Ba4In6O13 (Iba2): calculated and measured properties

Volume. Calculations give 15.73 Å³/atom with HSE06 hybrid DFT, 15.79 Å³/atom with r2SCAN meta-GGA, 15.61 Å³/atom with r2SCAN+rVV10, 15.28 Å³/atom with HSEsol, 15.66 Å³/atom with r2SCANh and 15.61 Å³/atom with DFT (PBEsol). Measurements give 15.51 Å³/atom (diffraction).